Simulation summary

According to DFT-PBEsol, a neutral Zn-on-Mg antisite in MgZn2O3 (Imm2) (under +1% of biaxial strain in the (100) plane ({110} on the underlying cubic axes), 30-atom cell, from the pure elements) has a defect formation enthalpy ΔHf of 2.40 eV.
At the PW91 level, a (101̄0)-oriented wurtzite magnesium oxide surface (P6₃mc) (14.3 Å film) shows an ionisation energy of 5.47 eV. In the lab, MgO (Fm-3m) shows an ionisation energy of 6.7 eV (MIES).
At the HSE06@PBE level, a (0001) film of SiO2 (about 7 Å thick, with Se for the outermost O) shows an ionisation energy of 7.14 eV.
At the DFT-PBE level, a (110)-oriented TaNb₃ surface (Fm3̄m) (9.4 Å film) shows a surface energy σ of 2.15 J m⁻².
According to DFT-PBEsol, the (100) surface of GaAlSb2 (P-4m2) (6.5 Å film) has an avg. NN distance rNN of 2.658 Å, a slab thickness between the outermost nuclei of 4.886 Å and a min. internuclear distance of 2.642 Å.
At the rVV10 level, a neutral C-on-S antisite in CoC2N2S2 (C2/m) (28-atom cell) shows a total magnetization of the cell of 4 μB and a largest local magnetic moment (spin contribution) of 1.272 μB.
At the DFT-r2SCAN level, a (001)-oriented scandium aluminate perovskite surface (Pnma) (5.0 Å film) shows an ionisation energy of 6.28 eV.
According to PET-OMAD-S (machine-learned potential), Mo2Re (Fmmm) has an isotropic shear modulus μ (Hill approximation) of 90.94 GPa, a Young's modulus E in the Hill approximation of 247.1 GPa, an isotropic Poisson ratio (VRH) of 0.359, a longitudinal sound velocity vl (polycrystalline) of 5.455 km s⁻¹, a polycrystalline shear wave velocity of 2.561 km s⁻¹ and a ΘD (elastic) of 347.3 K.
According to rVV10, the (100) surface of SnSi3 (Pmn21) (4.0 Å film, hydrogen-capped) has a calculated VBM–CBM gap of 2.01 eV.
According to PBE+D2, RbKZn₂F₆ (Fm3̄m) has a calculated VBM–CBM gap of 3.69 eV.
According to PBEsol+D3, a (010)-oriented LaAsTe surface (Pnma) (4.1 Å film) has a calculated Eg (direct) of 0.520 eV.
At the DFT-r2SCAN level, PtGe₂ (platinum digermanide) (Pnnm) shows an atomic volume of 17.7 Å3/atom. In experiments on it, the volume is 17.39 Å³/atom (diffraction).
At the vdW-DF-cx level, a (112̄0)-oriented GaBNSb surface (P3m1) (5.2 Å film) shows an electronic density of states near the Fermi level (within about 0.2 eV) of 0.142 states/eV per atom.
According to DFT-r2SCAN, Li3AgPd2H4 (Amm2) (remark: doubtful) has a lattice parameter a of 4.406 Å.
According to optB88-vdW, L12 TiPt₃ (Pm3̄m) has an electronic density of states near the Fermi level (within about 0.2 eV) of 0.439 states/eV per atom and an avg. Fermi velocity vF of 2.545 10⁵ m/s.
According to DFT-r2SCAN, a sheet of Pb₃SnO₄ (Pm) (2 layers) (remark: doubtful) has an ionisation energy of 5.17 eV.
At the DFT-r2SCAN level, a (100)-oriented Ga₅P₃As₂ surface (I4̄m2) (5.9 Å film) shows an ionisation energy of 5.41 eV.
At the DFT-PBEsol level, CoAg (P6̄m2) shows a lattice parameter a of 2.664 Å, a lattice constant c of 4.475 Å, a crystal density of 10.07 g/cm3, an avg. NN distance rNN of 2.664 Å and a min. internuclear distance of 2.664 Å.
At the DFT (LDA) level, a neutral B-on-P antisite defect (B_{P}) in B₂NP (R3m) (28-atom cell) shows a calculated HOMO-LUMO energy gap ΔEHL of 0.000 eV.
According to DFT-PBE, a (100)-oriented Ta₄NbC₅ surface (C2/m) (18.3 Å film) has an electron work function of 4.19 eV.
According to DFT (LDA), ZrTi₃N₄ (Pm3̄m) has an electronic density of states near the Fermi level (within about 0.4 eV) of 0.424 states/eV per atom.
At the rVV10 level, PtOSe (P3m1) shows a bulk modulus K of 86 GPa.
At the DFT (LDA) level, SnSiO4 (Cmmm) shows a calculated maximum gap around the Fermi energy of 1.869 eV and a calculated HOMO-LUMO energy gap ΔEHL of 1.869 eV.
According to DFT-r2SCAN, a Sn substitutional on Sb (Sn_{Sb}) (site 1 of 2) in PtGeSb₂Te₅ (P3m1) (25% Sn) has an electronic density of states near the Fermi level (within about 0.4 eV) of 0.470 states/eV per atom.